{"formula": "Ti3Mo3N4", "sg": "P4mm", "xc": "PET-OMat-S (machine-learned potential)", "formation energy [eV per atom]": -1.03}
{"formula": "monoclinic InPdAu", "sg": "No. 12", "xc": "GGA-PBEsol", "lowest optical phonon at the zone centre (negative if imaginary) [cm⁻¹]": 54.55, "electron-phonon coupling constant λ": 0.464, "electrons' mean free path at 300 K [nm]": 8.459}
{"formula": "orthorhombic BiNbO₄ (bismuth niobate)", "sg": "No. 36", "xc": "B3LYP", "computed smallest direct gap [eV]": 4.390, "experiment": "BiNbO4 (P-1): band gap 3.36 eV (powder, diffuse reflectance)"}
{"formula": "hexagonal SnAuLa", "sg": "No. 186", "xc": "r2SCAN meta-GGA", "formation energy [eV per atom]": -0.96}